Simulation summary

FeZn₇ (Fm3̄m) was studied in DFT-PBEsol, where its net magnetization equals 0.22 μB/atom. YTiZrIr₂ (I4̄m2) was studied in TM, where its atomic volume equals 20.4 Å³/atom. Within DFT-PBEsol, MnPd₂In (Fm3̄m) (under biaxial strain of +1% in the (001) plane) is found to have a calculated density of 10.11 g/cm³, an average nearest-neighbor distance of 2.733 Å, a shortest center-to-vertex distance in the In coordination polyhedron of 2.733 Å, a distance from indium to the furthest atom in its first coordination sphere of 2.733 Å and a (001) out-of-plane strain of -1.843 %. Zr₃HfAl₂C₂ (P3̄m1) was studied in DFT-PBEsol, where its atomic volume equals 16.8 Å³/atom. Within PET-OMat-S (machine-learned potential), PuZn₂ (Fd3̄m) is found to have an atomic volume of 19.0 Å³/atom. In the lab, PuZn2 (Fd-3m) shows a volume of 19.47 Å³/atom (diffraction). Hf₂ZrTiSi₄ (Pm) (-4.5% uniaxial deformation along [100], cell otherwise fixed) was studied in DFT-r2SCAN (remark: doubtful), where its strain-induced change in total energy equals 37.61 meV atom⁻¹. V₄Ta₅ (I4/mmm) was studied in DFT-r2SCAN, where its calculated density equals 12.76 g/cm³, its average nearest-neighbor distance equals 2.691 Å, its length of lattice vector a equals 9.548 Å, its length of lattice vector c equals 3.166 Å and its average distance from the Ta site to the atoms in its nearest-neighbour shell equals 2.934 Å. Sc₂Cu₉Ga (P4/mmm) was studied in PBEsol+SOC, where its density of states within about 0.4 eV of the Fermi energy equals 0.554 states/eV per atom. Within DFT-r2SCAN, BaMgAgGa₂ (F222) is found to have a calculated density of 5.583 g/cm³, an average nearest-neighbor distance of 2.825 Å, a length of lattice vector a of 6.678 Å, a unit-cell parameter b of 10.82 Å, a length of lattice vector c of 20.20 Å and an average distance from the Ag site to its 4 nearest neighbors of 2.743 Å. Within DFT-PBEsol, SrMg₃Ge₈O₂₀ (Pm) is found to have a conduction-band effective mass of 0.30 m0. Within DFT-HSE06, InWN₃ (Pmc2₁) (same cell size and shape as YWN₃) is found to have an energy at which optical absorption first reaches 10 per micrometre of 2.475 eV, a R(589 nm) of 35.07 %, a refractive index at 589 nm of 3.881, an extinction coefficient at 589 nm of 0.294, a refractive index at 193 nm of 2.253 and an extinction coefficient at 193 nm of 1.734. Ru3Zn (Imm2) was studied in MACE-MPA-0 (machine-learned potential), where its G_H equals 80.49 GPa, its polycrystalline Young's modulus (Hill) equals 214.2 GPa, its ν_H equals 0.330, its longitudinal wave speed c_L in a polycrystal equals 5.386 km s⁻¹, its speed of sound (shear waves, polycrystal) equals 2.711 km s⁻¹ and its Debye temperature from elastic constants equals 375.8 K. Within PET-OMat-S (machine-learned potential), SrZnBiSb (I4/mmm) is found to have an incompressibility of 38 GPa. RbTlSc₂Se₄ (P6̄m2) was studied in rSCAN (remark: doubtful: it includes the strain energy of another functional's geometry), where its formation energy per atom equals -1.65 eV atom⁻¹. Within PBEsol+D3(BJ), C₄H₆Te₄ (P2₁/c) (remark: doubtful: it includes the strain energy of another functional's geometry) is found to have a formation energy per atom of 0.25 eV atom⁻¹. B₆As₅Sb (Pm) (under biaxial strain of -3% in the (100) plane) was studied in DFT-PBEsol, where its conduction-band effective mass equals 0.32 m0. CBr₄ (I4̄2m) (under 1 GPa) was studied in DFT (LDA), where its m_h* (harmonic average over directions) equals 0.990 m0. Rh3Co4Ni (Pm) (+6.75% shear strain between [100] and [010]) was studied in PBEsol+DMFT, where its largest paramagnetic-state d-shell local moment at long times equals 0.944 μ_B, its maximum instantaneous local moment of a d shell equals 1.707 μ_B and its quasiparticle mass enhancement factor m*/m_b equals 2.093. Hf₃FeRh₂ (P4/mmm) (under biaxial strain of -1.2% in the (001) plane) was studied in DFT-r2SCAN, where its (001) out-of-plane strain equals 1.215 %. W3Mo4 (I4/mmm) was studied in DFT-PBEsol, where its second-order elastic constant C44 equals 123.7 GPa, its ν_H equals 0.301, its longitudinal wave speed c_L in a polycrystal equals 5.792 km s⁻¹, its speed of sound (shear waves, polycrystal) equals 3.091 km s⁻¹ and its Debye temperature from elastic constants equals 412.5 K. RuFe2ZnC (P4/mmm) (+1.2% uniaxial strain along [001]) was studied in MACE-MPA-0 (machine-learned potential), where its strain-induced change in total energy equals 1.740 meV atom⁻¹ and its tension-positive uniaxial stress equals 3.929 GPa. Cu₂PbS₂Te (Imm2) was studied in MACE-MPA-0 (machine-learned potential) (remark: doubtful: it relaxed to a cell whose proportions differ from the given one's by over 8%), where its lowest optical phonon frequency at Γ (imaginary shown as negative) equals 30.72 1/cm. Mo₂SSe₂Te (P3m1) (under biaxial strain of +3% in the (0001) plane) was studied in r²SCAN+rVV10, where its atomic volume equals 22.1 Å³/atom. La₂Fe₂SiGe₃ (Cm) was studied in r²SCAN+rVV10 (remark: doubtful: it includes the strain energy of another functional's geometry), where its formation energy per atom equals -0.50 eV atom⁻¹.